Computed values

## beta-FeSe (space group P4/nmm)
optB86b-vdW results
longitudinal sound speed: 3.20 km s⁻¹
transverse sound velocity: 1.98 km s⁻¹
ΘD: 230 K
expt.: Debye temperature 223 K (in the orthorhombic phase below about 90 K, from the low-temperature heat capacity, on a single crystal)